Computed values

Crystal, Space group, Case, Method, Remark, Result, experimental value
ordered In₀.₅Ga₀.₅I₃, C2, -, HSE06+D3(BJ), -, calculated smallest valence-to-conduction band gap at the same k-point 2.096 eV; direction-averaged hole mass mh (harmonic mean) 0.971 mₑ; Hill-averaged shear modulus GH 10.15 GPa; aggregate Young's modulus Y (VRH) 25.52 GPa; Poisson's ratio (Voigt–Reuss–Hill average) 0.257, -
Mg₃S₅Se₂Zn₄, R3m, -, HSEsol, -, calculated smallest valence-to-conduction band gap at the same k-point 2.907 eV, -
InO₈V₂Y, I-4, -, PBEsol, -, calculated smallest valence-to-conduction band gap at the same k-point 2.080 eV, -
LaGaOTe2, Pca21, -, HSE06, -, calculated smallest valence-to-conduction band gap at the same k-point 1.327 eV, -
F₆GeSr, Fm-3m, (111)-plane biaxial strain: +1.2%, DD-r²SCANH+SOC, -, calculated smallest valence-to-conduction band gap at the same k-point 13.43 eV, -
Li₂LuSe₄Y, P2/m, -, DD-PBE0, -, calculated smallest valence-to-conduction band gap at the same k-point 2.626 eV, -
Ga₂GeMgN₄, I-42m, "-1.5% strain along the [001] axis, no transverse cell relaxation", HSE06, -, "calculated smallest valence-to-conduction band gap at the same k-point 3.525 eV; strain-induced change in total energy 1.995 meV atom⁻¹; σ (uniaxial, tension positive) -3.710 GPa", -
RbNbSe3, Cmc21, "+2% biaxial strain in the (001) plane, other dimensions held", SCAN, -, calculated smallest valence-to-conduction band gap at the same k-point 0.212 eV, -
InGaY4As6, Cm, -, HISS, -, calculated smallest valence-to-conduction band gap at the same k-point 0.186 eV, -
Cl₈Hg₂PdRb₂, C2/m, -, HSE06, -, calculated smallest valence-to-conduction band gap at the same k-point 3.393 eV, -
ordered Cd₀.₅Zn₀.₅S₀.₅Se₀.₅, R3m, "-4.5% strain along the [0001] axis, no transverse cell relaxation", PBE0, -, calculated smallest valence-to-conduction band gap at the same k-point 2.523 eV, "Cd0.5Zn0.5S0.5Se0.5 (wurtzite, P63mc): band gap = 2.43 eV (film, 300 K, optical transmission)"
ordered Ga₀.₅Al₀.₅N, P3m1, (10-10)-plane biaxial strain: +2.4%, LC-ωPBE, -, calculated smallest valence-to-conduction band gap at the same k-point 9.133 eV, -
ordered CdS₀.₂₅Se₀.₅Te₀.₂₅, I-42m, -, HSE06, -, calculated smallest valence-to-conduction band gap at the same k-point 1.523 eV, -
Mg₃S₂Se₄Zn₃, Cm, uniaxial [010] strain of +2%, PBEsol, -, calculated smallest valence-to-conduction band gap at the same k-point 1.911 eV, -
Br₅Cs₂ITi, I4mm, (110)-plane biaxial strain: +1%, optPBE-vdW, -, calculated smallest valence-to-conduction band gap at the same k-point 1.108 eV, -
CaZnO2, P-4m2, -, r²SCANh, -, calculated smallest valence-to-conduction band gap at the same k-point 3.261 eV, -
ordered Mg₀.₅Zn₀.₅O, R3m, 4 GPa, HSE06, -, calculated smallest valence-to-conduction band gap at the same k-point 3.480 eV, "Mg0.5Zn0.5O (alloy, P63mc): band gap = 4.5 eV (film)"
ordered CsGaBr₀.₅Cl₂.₅, P1, -, HSE12s, -, calculated smallest valence-to-conduction band gap at the same k-point 4.873 eV, -
SrCaHf2N4, P4mm, -, TASK, -, calculated smallest valence-to-conduction band gap at the same k-point 2.599 eV, -
o-O₅P₂, -, -, r2SCAN, -, calculated smallest valence-to-conduction band gap at the same k-point 6.418 eV, -
CdMg₂Se₂Te, Cmc2₁, -, optB86b-vdW, -, calculated smallest valence-to-conduction band gap at the same k-point 1.785 eV, -
Cd₄Mg₂S₃Se₃, P3m1, -, HSE06, -, calculated smallest valence-to-conduction band gap at the same k-point 2.046 eV, -
HgS₅SeZn₅, P3m1, -, PBEsol+D3(BJ), -, calculated smallest valence-to-conduction band gap at the same k-point 0.750 eV, -
Cl₆KV, R-3, -, AM05, doubtful: it relaxed to a cell whose proportions differ from the given one's by over 8%, calculated smallest valence-to-conduction band gap at the same k-point 1.068 eV, -